First-principles data

crystal & symmetry & case & functional & remark & calculated band gap [eV] & experiment \\
\hline
HfSi4C5 & P3m1 & - & GW (G₀W₀@PBE) & - & 1.74 & - \\
InNaO & P4/mmm & -0.5% biaxial strain in the (001) plane & PBE & - & 0.00 & - \\
Cd$_2$SnS$_2$Se & P3m1, no. 156 & - & HSE06 & - & 0.00 & - \\
WTa$_3$Se$_4$Te$_4$ & P3m1, no. 156 & [0001] axis strained uniaxially by +1% & rVV10 & - & 0.00 & - \\
cobalt(II) bromide (CoBr$_2$) & - & 2D sheet, in-plane ε$_{xx}$ = ε$_{yy}$ = -1.5% & PBEsol & - & 0.00 & - \\
GaS & R3m & on the lattice of GaSe & HSE06@PBE & - & 1.55 & GaS (3-layer polytype, R3m): band gap 2.53 eV (nanostructure, optical) \\
MnFe & P4/mmm, no. 123 & +2.4% [001] uniaxial strain, lateral dimensions fixed & WC & doubtful & 0.00 & - \\
HfZrGe$_2$O$_8$ & P2, no. 3 & - & PBE & - & 3.34 & - \\
Cu2SSe & P3m1 & +1.5% uniaxial strain along [0001], other dimensions held & PBE & - & 0.00 & - \\
body-centered cubic tantalum & - & - & PBEsol+SOC & - & 0.00 & band gap 0 eV (a metal, no gap) \\
MgZnF$_4$ & Cmmm, no. 65 & - & HSE06@PBE & - & 7.72 & - \\
GaAlSb2 & Cm & +6.75% shear strain between [100] and [010] & RPBE & - & 0.36 & - \\
Zn$_3$S$_2$Se & P3m1, no. 156 & at 1.5 gigapascals & HSE06@PBE & - & 2.77 & - \\
TlCl & Cmcm & - & HSE06@PBE & - & 2.90 & TlCl (Pm-3m): band gap 3.22 eV (indirect) \\
HfGe$_2$Si$_3$N$_8$ & C2, no. 5 & - & LDA & - & 2.05 & - \\
CdZnTe$_2$ & P-4m2, no. 115 & - & GW (G₀W₀@PBEsol) & - & 1.64 & - \\